{"compound": "rhombohedral GeIn₂Te₄", "space_group": "R3m", "method": "r2SCAN+rVV10", "remark": "without LO-TO splitting", "highest zone-center phonon frequency [cm⁻¹]": 192}
{"compound": "triclinic Rb₂In₂SiGe₃O₁₂", "space_group": "P1", "system": "keeping the K₂In₂SiGe₃O₁₂ lattice", "method": "r²SCAN", "remark": "without LO-TO splitting", "highest zone-center phonon frequency [cm⁻¹]": 991}
{"compound": "trigonal Hf₃SSe₂Te₃", "space_group": "P3m1", "system": "-3% equibiaxial strain in (0001)", "method": "r2SCAN+D3(BJ)", "remark": "without LO-TO splitting", "highest zone-center phonon frequency [cm⁻¹]": 301}
{"compound": "tetragonal Ag₂Rh₃Zn intermetallic", "space_group": "P4/mmm", "system": "keeping the Ag₂Cu₃Zn lattice", "method": "r²SCAN", "remark": "without LO-TO splitting", "highest zone-center phonon frequency [cm⁻¹]": 278}
{"compound": "trigonal sodium lutetium telluride (NaLuTe₂)", "space_group": "P-3m1", "method": "PBEsol", "remark": "without LO-TO splitting", "highest zone-center phonon frequency [cm⁻¹]": 176}
{"compound": "delafossite AgAlO2", "space_group": "R-3m", "measured": "highest zone-centre phonon 711 cm⁻¹ (3-layer polytype, powder, Raman)", "method": "PBEsol", "remark": "without LO-TO splitting", "highest zone-center phonon frequency [cm⁻¹]": 695}
{"compound": "rhombohedral RbZn₂BO₃Br₂", "space_group": "R32", "method": "r²SCAN", "remark": "without LO-TO splitting", "highest zone-center phonon frequency [cm⁻¹]": 1258}
{"compound": "tetragonal TaMo₈ intermetallic", "space_group": "I4/mmm", "system": "sheared by +0.75% between the [001] and [100] axes", "method": "MACE-MPA-0 (machine-learned potential)", "remark": "without LO-TO splitting", "highest zone-center phonon frequency [cm⁻¹]": 258}
{"compound": "orthorhombic Ga₂Al₃P₄As", "space_group": "Imm2", "system": "pressurized to 8 GPa", "method": "GFN1-xTB (tight binding)", "remark": "without LO-TO splitting", "highest zone-center phonon frequency [cm⁻¹]": 471}
{"compound": "tetragonal zinc titanium nitride (ZnTiN₂)", "space_group": "I-42d", "system": "sheared by +2.25% between the [001] and [100] axes", "method": "PBEsol", "remark": "without LO-TO splitting", "highest zone-center phonon frequency [cm⁻¹]": 758}
{"compound": "cubic PtCu₃ intermetallic", "space_group": "Pm-3m", "system": "+2% [110] uniaxial strain", "method": "PBEsol", "remark": "without LO-TO splitting", "highest zone-center phonon frequency [cm⁻¹]": 240}
{"compound": "cubic zinc platinum arsenide (ZnPtAs)", "space_group": "F-43m", "system": "keeping the MgPtAs lattice", "method": "HSE03+SOC", "remark": "without LO-TO splitting", "highest zone-center phonon frequency [cm⁻¹]": 144}
{"compound": "wurtzite BeTe", "space_group": "P63mc", "system": "+1.5% biaxial strain in the (11-20) plane", "measured": "BeTe (F-43m): highest zone-centre phonon 461 cm⁻¹ (film, Raman scattering)", "method": "PBEsol", "remark": "without LO-TO splitting", "highest zone-center phonon frequency [cm⁻¹]": 493}
{"compound": "tetragonal Hf₂RuNi intermetallic", "space_group": "P4/mmm", "method": "PET-OMat-S (machine-learned potential)", "remark": "without LO-TO splitting", "highest zone-center phonon frequency [cm⁻¹]": 179}
{"compound": "orthorhombic Mn₄GaAl intermetallic", "space_group": "Cmmm", "system": "-2.4% equibiaxial strain in (001)", "method": "PBEsol", "remark": "without LO-TO splitting", "highest zone-center phonon frequency [cm⁻¹]": 403}
{"compound": "rhombohedral GaAl₃BAs₅", "space_group": "R3m", "system": "-0.75% equibiaxial strain in (0001)", "method": "PET-MAD-S 1.6 (machine-learned potential)", "remark": "without LO-TO splitting", "highest zone-center phonon frequency [cm⁻¹]": 618}
{"compound": "monoclinic Pt₃TeS₅", "space_group": "Cm", "method": "r2SCAN+D3(BJ)", "remark": "without LO-TO splitting", "highest zone-center phonon frequency [cm⁻¹]": 361}
{"compound": "tetragonal TiIn₃ intermetallic", "space_group": "I4/mmm", "method": "HSE06", "remark": "without LO-TO splitting", "highest zone-center phonon frequency [cm⁻¹]": 201}
{"compound": "trigonal CsTiO₆I", "space_group": "P312", "method": "r2SCAN+D3(BJ)", "remark": "without LO-TO splitting", "highest zone-center phonon frequency [cm⁻¹]": 696}
{"compound": "LaLuSi2O7", "space_group": "C2", "method": "PBEsol", "remark": "without LO-TO splitting", "highest zone-center phonon frequency [cm⁻¹]": 972}
{"compound": "rhombohedral scandium indium yttrium nitride (ScIn₂YN₄)", "space_group": "R3m", "method": "MACE-MPA-0 (machine-learned potential)", "remark": "without LO-TO splitting", "highest zone-center phonon frequency [cm⁻¹]": 528}
{"compound": "YIn2Te2S2", "space_group": "Cm", "method": "PET-OMAD-S (machine-learned potential)", "remark": "without LO-TO splitting", "highest zone-center phonon frequency [cm⁻¹]": 237}
{"compound": "TiMoSi2C4", "space_group": "P3m1", "system": "at 12 GPa", "method": "HSE06", "remark": "without LO-TO splitting", "highest zone-center phonon frequency [cm⁻¹]": 852}
{"compound": "monoclinic strontium calcium oxide (SrCaO₄)", "space_group": "P2/c", "method": "HSE06", "remark": "without LO-TO splitting", "highest zone-center phonon frequency [cm⁻¹]": 953}
{"compound": "MnWO4", "space_group": "P-1", "measured": "MnWO4 (wolframite, P2/c): highest zone-centre phonon 885 cm⁻¹ (highest Raman-active mode (Ag); infrared modes not listed, Raman spectroscopy)", "method": "r²SCAN", "remark": "not the ground state; without LO-TO splitting", "highest zone-center phonon frequency [cm⁻¹]": 848}
{"compound": "tetragonal cesium rubidium tantalum selenide (CsRb₂TaSe₄)", "space_group": "I-42m", "system": "keeping the CsRb₂TaPo₄ lattice", "method": "PBEsol", "remark": "without LO-TO splitting", "highest zone-center phonon frequency [cm⁻¹]": 262}
{"compound": "orthorhombic Mg₂Zn₂STe₃", "space_group": "Pmm2", "method": "r²SCAN", "remark": "without LO-TO splitting", "highest zone-center phonon frequency [cm⁻¹]": 339}
{"compound": "tetragonal magnesium yttrium scandium arsenide (MgY₂ScAs)", "space_group": "P4/mmm", "method": "LDA", "remark": "without LO-TO splitting", "highest zone-center phonon frequency [cm⁻¹]": 392}
{"compound": "hexagonal HfPtGa intermetallic", "space_group": "P-6m2", "method": "PBEsol", "remark": "without LO-TO splitting", "highest zone-center phonon frequency [cm⁻¹]": 234}
{"compound": "hcp Co", "method": "PBEsol", "remark": "without LO-TO splitting", "highest zone-center phonon frequency [cm⁻¹]": 266}
{"compound": "hexagonal WCo₅ intermetallic", "space_group": "P-62m", "method": "r²SCAN", "remark": "without LO-TO splitting", "highest zone-center phonon frequency [cm⁻¹]": 268}
{"compound": "BeZnGe2As4", "space_group": "I-4", "method": "PBEsol", "remark": "without LO-TO splitting", "highest zone-center phonon frequency [cm⁻¹]": 517}